ZnTe (P6₄22, no. 181), +0.75% strain applied along the [0001] axis by LDA → energy difference ΔE with respect to the unstrained lattice 0.319 meV atom⁻¹, σ_uniaxial (tensile > 0) 0.556 GPa
SrC₂-I, biaxial ε_∥ = -1.5%, (001) plane by HSE → lattice constant a 4.049 angstrom, lattice parameter c 6.813 angstrom, D_calc 3.319 g/cm^3, mean nearest-neighbour distance 1.761 angstrom, shortest C–X distance (X in the first shell) 1.251 angstrom, largest C–ligand distance in the first coordination shell 1.251 angstrom; vs experimental value: unstrained SrC2 (C11, CaC2 type, I4/mmm): a = 4.1, c = 6.68 Å; unstrained SrC2 (I4/mmm): density = 3.19 g/cm³ (pycnometry)
Sc₂TiSnO₇ (Cm, no. 8) by HLE16 (remark: doubtful) → directionally averaged hole effective mass (harmonic mean) 2.678 m₀
Si₃Ge₂Sn (I4̄m2, no. 119) by GGA-PBEsol → cell volume per atom 23.0 Å^3/atom
Al₃As₂Sb (I4̄m2, no. 119) by PET-OMat-S+D3(BJ) (machine-learned potential) → single-crystal elastic constant C44 45.27 GPa, ν_H 0.278, Vickers hardness (empirical model) 5.230 GPa, longitudinal wave speed c_L in a polycrystal 5.351 km/s, polycrystalline shear wave velocity 2.967 km/s, elastic Debye temperature θ_D 337.4 K
Pt₇Ni (Fm3̄m, no. 225) by LDA → cell volume per atom 14.4 Å^3/atom
WVC2 (R-3m), on the lattice of WTiC2 by r²SCAN → mean nearest-neighbour distance 2.157 angstrom, V-site bond length averaged over the 6 nearest neighbours 2.147 angstrom
RbIrS2 (R-3m) by r2SCAN+D3(BJ)-ATM → formation energy per atom -0.92 eV per atom
Cu₃Sn (P6₃/mmc, no. 194), biaxial ε_∥ = -2%, (0001) plane by r2SCAN+SOC → cell volume per atom 13.8 Å^3/atom; vs experimental value: unstrained Cu3Sn (Cmcm): volume = 14.27 Å³/atom (293 K, diffraction)
ZnGa₂SnN₄ (I4̄, no. 82) by PET-OMAD-S+D3(BJ) (machine-learned potential) → single-crystal elastic constant C44 115.4 GPa, ν_H 0.293, longitudinal wave speed c_L in a polycrystal 6.522 km/s, polycrystalline shear wave velocity 3.529 km/s, elastic Debye temperature θ_D 510.6 K
Hf₂W₃Mn (R3̄m, no. 166), lattice parameters set to Hf₂Cr₃Mn values by HSE → minimum optical phonon frequency ω_min at the Γ point (imaginary modes negative) 144.2 cm-1
CaNb2Pt2 (I4/mmm) by LDA (VWN) → DOS within ~0.2 eV of E_F 1.047 states/eV per atom
NiWO₄ (P2/c, no. 13), biaxial ε_∥ = -1.5%, (100) plane by r2SCAN+rVV10 (remark: not the ground state) → magnetic moment 0.33 Bohr magnetons per atom
AlGa₁₁ (Cm, no. 8) by r2SCAN+SOC → cell volume per atom 21.8 Å^3/atom
HgMg₃S₃Te (R3m, no. 160) by SevenNet-l3i5 (machine-learned potential) → minimum optical phonon frequency ω_min at the Γ point (imaginary modes negative) 29.62 cm-1
Cd₄SSe₂Te (C2/m, no. 12) by PET-OMAD-S (machine-learned potential) → formation energy per atom -0.42 eV per atom
tetragonal Ru₂Ge₃, biaxial ε_∥ = -1.5%, (001) plane by HSE → cell volume per atom 14.8 Å^3/atom; vs experimental value: unstrained Ru2Ge3 (P-4c2): volume = 14.76 Å³/atom (diffraction)
In₃Ga₂P₄Sb (Cm, no. 8) by r²SCAN → cell volume per atom 25.1 Å^3/atom
In4CN2O (I-42m) by GGA-PBEsol → cell volume per atom 15.8 Å^3/atom
La2PdCuGe2 (P-6m2), on the lattice of La2NiCuGe2 by HSE → computed electronic band gap 0.00 eV
MgInAlO₄ (R3m, no. 160) by vdW-DF-cx → single-crystal elastic constant C33 254.8 GPa, single-crystal elastic constant C44 59.20 GPa, ν_H 0.327, longitudinal wave speed c_L in a polycrystal 7.036 km/s, polycrystalline shear wave velocity 3.564 km/s, elastic Debye temperature θ_D 527.0 K
Ba₃SrAg₄Se₆ (Cm, no. 8), biaxial ε_∥ = -1%, (100) plane by HSE → largest Sr–ligand distance in the first coordination shell 3.202 angstrom, strain component in the direction normal to (100) 0.882 %
Fe2Co3Ge (P-3m1), -3% uniaxial strain along [0001], other dimensions held by WC → DOS within ~0.2 eV of E_F 0.887 states/eV per atom, electron spin polarization in an energy window around E_F -58.56 %, maximum site-projected spin moment 2.740 Bohr magnetons
Hg5Se2Te3 (R3m) by LDA → formation energy per atom -0.13 eV per atom